| Formula | Symmetry | System | Theory | Remark | Result | measured |
|---|---|---|---|---|---|---|
| Ca2Ni2Ge | C2/c | (100) surface, 8.9 Å film | r2SCAN+rVV10 | doubtful: it includes the strain energy of another functional's geometry | specific surface energy 1.1 J/m2 | - |
| CsCl-type RuSi | No. 221 | Pb_Ru, 6.25% Pb-doped | r2SCAN+SOC | - | electronic DOS in a window of about ±0.4 eV centered on the Fermi energy 0.298 states/eV per atom | - |
| beta-TaNO | P21/c | - | hybrid DFT (HSE06) | - | calculated largest spacing between adjacent energy levels near the Fermi level 3.170 eV; calculated highest occupied to lowest unoccupied eigenvalue gap 3.170 eV | band gap = 2.4 eV (powder, diffuse reflectance) |
| trigonal Cu3In2 | No. 164 | (0001) surface plane, 16.1 Å thick | hybrid DFT (HSE06) | doubtful: it includes the strain energy of another functional's geometry | specific surface energy 1.1 J/m2 | - |
| Sc2ZnO4 spinel | - | - | DD-PBE0 | - | calculated largest spacing between adjacent energy levels near the Fermi level 5.470 eV; calculated highest occupied to lowest unoccupied eigenvalue gap 5.470 eV | - |
| rhombohedral BaRh2Sb | No. 166 | - | hybrid DFT (HSE06) | doubtful: it includes the strain energy of another functional's geometry | ΔH_f -0.8 eV atom⁻¹ | - |
| LaZn2GaAl | Imm2 | - | OFR2 | doubtful: it includes the strain energy of another functional's geometry | ΔH_f -0.5 eV atom⁻¹ | - |
| orthorhombic Gd3InO6 | No. 36 | Sn_In, 1 out of 4 | PET-OMat-S (machine-learned potential) | - | energy of substitution 0.5 eV | - |
| hexagonal Co2Al5 | No. 194 | Ru_Co (12-fold site), 1 out of 8 | DFT (r2SCAN) | - | energy of substitution -0.6 eV | - |
| orthorhombic La2ScZn3Ga4 | No. 21 | Sn_Zn (4-fold site), 1 out of 9 | DFT (r2SCAN) | - | electronic DOS in a window of about ±0.4 eV centered on the Fermi energy 0.384 states/eV per atom | - |
| hexagonal NaBC | No. 194 | (11-20) surface plane, 7.0 Å thick | r2SCAN+D3(BJ)-ATM | - | electron affinity χ 1.8 eV | - |
| tetragonal Y2SiS | No. 141 | (100) surface plane, 11.2 Å thick | r2SCAN+SOC | - | workfunction 3.7 eV | - |
| tetragonal Cu2CdGeSe4 | - | Au_Cu, 25% Au-doped | DFT (LDA) | - | calculated largest spacing between adjacent energy levels near the Fermi level 0.276 eV; calculated highest occupied to lowest unoccupied eigenvalue gap 0.025 eV | undoped Cu2CdGeSe4 (α, stannite type, I-42m): band gap = 1.29 eV |
| orthorhombic YTeBr | No. 59 | sheet, 2-layer slab | HSE06+D3 | - | energy of cleavage 0.2 J/m2 | - |
| triclinic ZrS2IBr | No. 2 | sheet, 1L | DFT (LDA) | doubtful: it includes the strain energy of another functional's geometry | ΔH_f -1.4 eV atom⁻¹ | - |
| orthorhombic Ag2TeS | No. 36 | (100) surface plane, 11.1 Å thick | DFT (LDA) | doubtful: it includes the strain energy of another functional's geometry | specific surface energy 0.5 J/m2 | - |
| orthorhombic Ba2CdAsBi | No. 36 | (100) surface plane, 9.4 Å thick | DFT (PBEsol) | - | electron affinity χ 3.0 eV | - |
| orthorhombic Ir6Zn3Al2Ga | No. 65 | - | r2SCAN+SOC | - | ΔH_f -0.6 eV atom⁻¹ | - |
| orthorhombic Cr2TiHf2N5 | No. 44 | - | PBEsol+DMFT | - | largest persistent d-electron local moment in the paramagnet 2.546 Bohr magnetons; max. instantaneous d moment 2.885 Bohr magnetons | - |
| monoclinic BaIrO3 | No. 15 | - | optB88-vdW | - | electronic DOS in a window of about ±0.4 eV centered on the Fermi energy 0.601 states/eV per atom | - |
| hexagonal KSrSb | No. 194 | (10-10) surface plane, 10.0 Å thick | PET-OMat-S (machine-learned potential) | - | specific surface energy 0.7 J/m2 | - |
| tetragonal NbAlC | No. 129 | (110) surface plane, 6.6 Å thick | hybrid DFT (HSE06) | - | electronic DOS in a window of about ±0.2 eV centered on the Fermi energy 0.300 states/eV per atom | - |
| InAl3As4 | P3m1 | (11-20) surface, 10.2 Å film | N12-SX | - | IP 5.5 eV | - |
| Mg3Pb4Se7 | C2/m | (110) surface, 8.0 Å film | vdW-DF2 | doubtful: it includes the strain energy of another functional's geometry | specific surface energy 0.3 J/m2 | - |